First-principles data

HSE06 hybrid DFT predicts that Sr2PdLiN (space group P4/mmm) (remark: doubtful) has a theoretical smallest direct gap of 0.704 eV.

HSE06 hybrid DFT predicts that NaGaSe2 (space group I-42d) has a theoretical smallest direct gap of 2.822 eV and a hole mass (harmonic mean over directions) of 0.530 m_e.

DD-PBE0 gives IrAlS (space group Pmn21) (on the lattice of IrGaS) a theoretical smallest direct gap of 1.233 eV.

mTASK predicts that Cs2K3NaH4F2 (space group C2) (+0.5% biaxial strain in the (001) plane) has a theoretical smallest direct gap of 7.396 eV.

PBEsol0 predicts that PbTe (space group P63/mmc) (-1.6% uniaxial strain along [11-20]) has a theoretical smallest direct gap of 0.907 eV, an energy relative to the unstrained cell of 1.083 meV/atom and a uniaxial stress, positive in tension of -0.636 GPa. In experiments on unstrained PbTe (rocksalt, Fm-3m), the smallest direct gap is 0.32 eV (300 K).

HSE06 hybrid DFT gives Zn<sub>2</sub>Si<sub>2</sub>PAs<sub>3</sub> (space group C2) (+2% biaxial strain in the (001) plane) a theoretical smallest direct gap of 1.840 eV.

HISS gives zinc-blende ZnS (space group F-43m) a theoretical smallest direct gap of 3.930 eV. In experiments on it, the band gap is 3.84 eV (β, zincblende).

HISS+SOC gives ZrGe<sub>2</sub>O<sub>6</sub> (space group P-31m) (+2.25% shear strain between [11-20] and [0001]) a theoretical smallest direct gap of 6.387 eV.

SOGGA11-X predicts that γ-GaSe has a theoretical smallest direct gap of 3.402 eV. Experimentally, it has a band gap of 2.0 eV.

HSE06 hybrid DFT predicts that AgCuIn<sub>2</sub>Te<sub>4</sub> (space group I-4) (at 4 GPa) has a theoretical smallest direct gap of 1.198 eV.

PBE0-1/3 predicts that Cd<sub>5</sub>SeTe<sub>4</sub> (space group I-4) has a theoretical smallest direct gap of 2.550 eV. In experiments on Cd5SeTe4 (alloy, F-43m), the band gap is 1.43 eV (photoluminescence).

TASK predicts that Hf2TiSe3S3 (space group P1) (at 6 GPa) has a theoretical smallest direct gap of 0.907 eV.